[r2SCAN+rVV10] BaCaY2F10 (I4/mmm, no. 139): volume = 13.6 Å³/atom
[r2SCAN] Dy4IrAl (F-43m, no. 216): volume = 25.3 Å³/atom
[r2SCAN+rVV10] NaCaSb (P4/nmm): volume = 34.4 Å³/atom
[r2SCAN+D4] Fr3SbTe3 (Pnma, no. 62): volume = 53.0 Å³/atom
[r2SCAN] RbZn2VMoO8 (R3, no. 146): volume = 14.8 Å³/atom
[r2SCAN+rVV10] sulvanite Cu3NbTe4: volume = 25.7 Å³/atom
[r2SCAN] CsAsSe2 (P21/c, no. 14): volume = 35.4 Å³/atom; vs experiment: volume 33.99 Å³/atom (292 K, diffraction)
[r2SCAN] Rb2B3C13 (P6/mmm, no. 191): volume = 14.3 Å³/atom
[r2SCAN] YBi7O12 (P1, no. 1): volume = 17.2 Å³/atom
[r2SCAN+rVV10] LiBiTeSe (R3m, no. 160): volume = 26.6 Å³/atom
[HSE06+D3] KCu2BS3 (Pnma): volume = 18.1 Å³/atom
[r2SCAN] LaMn2AsN (Cmcm, no. 63): volume = 16.6 Å³/atom
[HSE06] CsK3SeS (R-3m, no. 166): volume = 39.0 Å³/atom
[HSE06] Sr2Bi3FeO12 (P-31m): volume = 15.1 Å³/atom
[r2SCAN] Ti2Ni4Pd5Al (P4/mmm, no. 123): volume = 13.2 Å³/atom
[r2SCAN] B19 WIr (Pmma, no. 51): volume = 14.9 Å³/atom; vs experiment: volume 14.78 Å³/atom (diffraction)